According to MACE-MPA-0 (machine-learned potential), orthorhombic Fe3Co2Pt in #65 (remark: doubtful: it relaxed to a cell whose proportions differ from the given one's by over 8%; without LO-TO splitting) has a highest-frequency Γ mode without LO–TO splitting of 267 cm-1.
At the Tersoff (force field) level, a 2D form of boron nitride (+3% biaxial strain in its plane) (remark: without LO-TO splitting) shows a highest-frequency Γ mode without LO–TO splitting of 1485 cm-1.
At the rigid-ion Morse (force field) level, rhombohedral magnesium metasilicate in #155 (remark: without LO-TO splitting) shows a highest-frequency Γ mode without LO–TO splitting of 914 cm-1. Measurements on MgSiO3 (R-3) find a highest zone-centre phonon of 802 cm⁻¹ (powder, 293 K, Raman spectroscopy).
According to Stillinger-Weber (force field), trigonal Cd3S2Te in #156 (-2% biaxial strain in the (0001) plane) (remark: without LO-TO splitting) has a highest-frequency Γ mode without LO–TO splitting of 371 cm-1.
At the GGA-PBEsol level, cubic calcium titanate in #221 (remark: without LO-TO splitting) shows a highest-frequency Γ mode without LO–TO splitting of 589 cm-1.
At the GGA-PBE level, tetragonal titanium dioxide in #137 (on the lattice of HfO2) (remark: without LO-TO splitting) shows a highest-frequency Γ mode without LO–TO splitting of 563 cm-1. Measurements on unstrained TiO2 (rutile, P42/mnm) find a highest zone-centre phonon of 826 cm⁻¹ (B2g, highest Raman-active mode).
At the GGA-PBEsol level, ScCu2GaO4 in P-3m1 (+1.6% uniaxial strain along [0001], other dimensions held) (remark: without LO-TO splitting) shows a highest-frequency Γ mode without LO–TO splitting of 709 cm-1.
At the DFT-LDA level, hexagonal ordered Sn0.5Ge0.5 in #186 (-0.8% uniaxial strain along [11-20]) (remark: without LO-TO splitting) shows a highest-frequency Γ mode without LO–TO splitting of 244 cm-1.
According to GGA-PBEsol, CuAu-ordered In0.5Ga0.5P in #115 (+1.5% uniaxial strain along [110], other dimensions held) (remark: without LO-TO splitting) has a highest-frequency Γ mode without LO–TO splitting of 330 cm-1. When unstrained In0.5Ga0.5P (alloy, F-43m) is measured, the highest zone-centre phonon is 372 cm⁻¹ (infrared transmission).
At the AM05 level, fluorite-type cobalt disilicide in #225 (-4.5% biaxial strain in the (001) plane, other dimensions held) (remark: without LO-TO splitting) shows a highest-frequency Γ mode without LO–TO splitting of 439 cm-1.
At the PET-MAD-S 1.6 (machine-learned potential) level, trigonal ordered Sc0.25In0.5Al0.25N in #156 (on the lattice of ScIn2GaN4) (remark: without LO-TO splitting) shows a highest-frequency Γ mode without LO–TO splitting of 728 cm-1.
According to GGA-PBEsol, trigonal ScInBN3 in #156 (remark: without LO-TO splitting) has a highest-frequency Γ mode without LO–TO splitting of 717 cm-1.
According to PET-OMat-S (machine-learned potential), rhombohedral Ti3FeSi4 in #146 (remark: without LO-TO splitting) has a highest-frequency Γ mode without LO–TO splitting of 449 cm-1.
According to PET-OMAD-S (machine-learned potential), monoclinic GeSi3C3Sn in #5 (remark: without LO-TO splitting) has a highest-frequency Γ mode without LO–TO splitting of 790 cm-1.
At the GGA-PBEsol level, tetragonal ordered MgS0.5Se0.5 in #115 (+1.6% uniaxial strain along [001], other dimensions held) (remark: without LO-TO splitting) shows a highest-frequency Γ mode without LO–TO splitting of 324 cm-1.
At the AM05 level, trigonal MgZnPI in #156 (+1.6% biaxial strain in the (0001) plane) (remark: without LO-TO splitting) shows a highest-frequency Γ mode without LO–TO splitting of 377 cm-1.
At the PBE+D3 level, trigonal CuBiO2 in #156 (remark: without LO-TO splitting) shows a highest-frequency Γ mode without LO–TO splitting of 384 cm-1.
At the GGA-PBE level, hcp copper (remark: without LO-TO splitting) shows a highest-frequency Γ mode without LO–TO splitting of 240 cm-1.
According to DFT-LDA, cubic ordered Si0.375Ge0.625 in #215 (-0.5% biaxial strain in the (001) plane) (remark: without LO-TO splitting) has a highest-frequency Γ mode without LO–TO splitting of 413 cm-1.
At the GFN1-xTB (tight binding) level, Al8PAs7 in Pm (remark: without LO-TO splitting) shows a highest-frequency Γ mode without LO–TO splitting of 409 cm-1.
At the GGA-PBE level, monoclinic barium disulfide in #15 (+6.75% shear strain between [100] and [010]) (remark: without LO-TO splitting) shows a highest-frequency Γ mode without LO–TO splitting of 457 cm-1. Experiment gives BaS2 (C2/c) a highest zone-centre phonon of 474 cm⁻¹ (nanostructure, Raman).
At the SevenNet-0+D3(BJ) (machine-learned potential) level, monoclinic indium monoselenide (remark: doubtful: it relaxed to a cell whose proportions differ from the given one's by over 8%; without LO-TO splitting) shows a highest-frequency Γ mode without LO–TO splitting of 219 cm-1. When InSe (gamma (layered), R3m) is measured, the highest zone-centre phonon is 227 cm⁻¹ (Raman).
According to PET-MAD-S 1.6 (machine-learned potential), hexagonal Tl3ClBr2 in #187 (+2.4% biaxial strain in the (0001) plane, other dimensions held) (remark: without LO-TO splitting) has a highest-frequency Γ mode without LO–TO splitting of 129 cm-1.
According to PET-OMAD-S (machine-learned potential), tetragonal Y6InC2Pb in #123 (remark: without LO-TO splitting) has a highest-frequency Γ mode without LO–TO splitting of 494 cm-1.
According to GGA-PBEsol, orthorhombic CuNiAl in #47 (remark: without LO-TO splitting) has a highest-frequency Γ mode without LO–TO splitting of 403 cm-1.
At the DFT-LDA level, antiperovskite Ca3SnO (remark: without LO-TO splitting) shows a highest-frequency Γ mode without LO–TO splitting of 325 cm-1.
According to GGA-PBE, cubic SrTiO3 in Pm-3m (+2% biaxial strain in the (001) plane, other dimensions held) (remark: without LO-TO splitting) has a highest-frequency Γ mode without LO–TO splitting of 487 cm-1. As measured, unstrained SrTiO3 (cubic perovskite, Pm-3m) has a highest zone-centre phonon of 546 cm⁻¹ (earlier experimental reports).
According to MACE-MPA-0 (machine-learned potential), monoclinic NbV3O8 in #10 (remark: without LO-TO splitting) has a highest-frequency Γ mode without LO–TO splitting of 646 cm-1.
According to GGA-PBEsol, YbSi in Cmcm (+0.8% uniaxial strain along [100]) (remark: without LO-TO splitting) has a highest-frequency Γ mode without LO–TO splitting of 395 cm-1.
According to Stillinger-Weber (force field), Zn2SSe in P3m1 (+2% biaxial strain in the (0001) plane) (remark: without LO-TO splitting) has a highest-frequency Γ mode without LO–TO splitting of 435 cm-1.
At the GGA-PBE level, tetragonal MgSnZn2O4 in #111 (at 4 GPa) (remark: without LO-TO splitting) shows a highest-frequency Γ mode without LO–TO splitting of 474 cm-1.
At the PET-OMat-S (machine-learned potential) level, IrCu in P-6m2 (+1.5% biaxial strain in the (0001) plane) (remark: without LO-TO splitting) shows a highest-frequency Γ mode without LO–TO splitting of 230 cm-1.